DFT-HSE06 run on In5AlP4As2 (Cm) finished: calculated E_gap = 1.51 eV
r²SCAN+rVV10 run on 1T-MoS2 (P-3m1) finished: volume per atom = 17.9 A^3/atom; vs lab value: MoS2 (R3m): volume = 17.73 Å³/atom (diffraction)
DFT-PBE run on Zr2TiSiO8 (Cmmm), uniaxial [100] strain of -3% finished: lattice parameter along the a axis = 6.360 Å, lattice parameter b = 6.641 Å, unit cell dimension c = 6.236 Å, crystal density = 4.872 g/cm^3, average nearest-neighbor distance = 1.882 Å, min. Si–1NN distance = 1.770 Å
DFT-PBE run on ordered Mg0.5Hg0.5F2 (Cmmm) finished: crystal density = 5.790 g/cm^3, average nearest-neighbor distance = 2.074 Å, lattice parameter along the a axis = 7.193 Å, lattice parameter b = 7.271 Å, unit cell dimension c = 3.300 Å, ⟨dNN⟩ (Hg site, 6-fold coordination) = 2.334 Å
DFT-r2SCAN run on stannite Cu2HgSnSe4 (I-42m), +3% [100]/[001] shear strain finished: average nearest-neighbor distance = 2.470 Å, min. Sn–1NN distance = 2.583 Å, distance from Sn to its farthest first-shell neighbor = 2.593 Å
PBEsol+D3 run on alpha-trizinc diphosphide (P42/nmc) finished: calculated E_gap = 0.40 eV; vs lab value: band gap = 1.5 eV (300 K, direct)
HSE06@PBE run on vacancy-ordered double perovskite dicesium tin hexaiodide, uniaxial [111] strain of -0.75% finished: calculated E_gap = 0.95 eV
DFT (LDA) run on InAl2B2N5 (R3m) (remark: doubtful: it includes the strain energy of another functional's geometry) finished: formation energy from the elements = -0.90 eV per atom
DFT-PBE run on PdNi7Ge7Si (Pm), -1.6% equibiaxial strain in (001) finished: volume per atom = 13.7 A^3/atom
DFT-PBE run on K2NbBiO6 (Fm-3m) finished: volume per atom = 14.0 A^3/atom
DFT (LDA) run on germanium disulphide (GeS2) (Ibam), in the SiS2 lattice (remark: doubtful: it relaxed to a cell whose proportions differ from the given one's by over 8%; without LO-TO splitting) finished: highest-frequency Γ mode without LO–TO splitting = 458 1/cm
DFT-r2SCAN run on Cu3PS4 (Pmn21) finished: ε(0) = 9.9